DFT results

compound; symmetry; system; experimental value; theory; result
ordered Ge0.5Si0.5O2; Cmmm; -; -; LDA; calculated minimum direct band gap 2.626 eV
Pb2SbNbO6; Amm2; -1.2% biaxial strain in the (001) plane; -; GGA-PBEsol; volume per atom 16.0 Å3/atom
Mg2Hg4S5Se; P3m1; -; -; GGA-PBE; electron effective mass 0.06 m_e
TlInSeTe; Ima2; +2% biaxial strain in the (010) plane; -; GGA-PBEsol; "d_max from Tl to its first coordination shell 3.577 Å; out-of-plane strain normal to (010) -1.672 %"
ZrW3Si4; Pmm2; +1% strain applied along the [010] axis; -; GGA-PBEsol; "mean density of states in a window of roughly ±0.2 eV centred on E_F 0.449 states/eV per atom; energy difference ΔE with respect to the unstrained lattice 0.752 meV/atom; uniaxial tensile stress (negative in compression) 1.449 GPa"
Ga5AlN6; Cm; +2.4% biaxial strain in the (010) plane; -; HSE06@PBE; calculated E_g 2.91 eV
W2S3Se; Pmc21; -; -; GFN1-xTB (tight binding); volume per atom 17.4 Å3/atom
ZnSiN2; P3m1; (0001) plane strained biaxially by +2.4%; -; GGA-PBE; volume per atom 11.2 Å3/atom
ordered GeS0.25Se0.75; Pm; +0.5% strain applied along the [010] axis; GeS0.25Se0.75 (alloy, Pnma): band gap = 1.27 eV (nanostructure, diffuse reflectance); r2SCAN+rVV10; calculated E_g 0.95 eV
YScAuGa; P-43m; P = 1.5 GPa; -; PET-MAD-S 1.6 (machine-learned potential); volume per atom 20.7 Å3/atom
rock salt MgTe; -; +1% strain applied along the [111] axis; unstrained MgTe (F-43m): band gap = 3.67 eV (2 K); r2SCAN+D3(BJ)+SOC; calculated E_g 0.68 eV
Sr2Ag2AsPb; P-6m2; -; -; PET-MAD-S 1.6 (machine-learned potential); "G_VRH 23.31 GPa; Young's modulus E in the Hill approximation 59.54 GPa; C11 94.06 GPa; C12 50.60 GPa; C13 22.79 GPa; C33 51.50 GPa"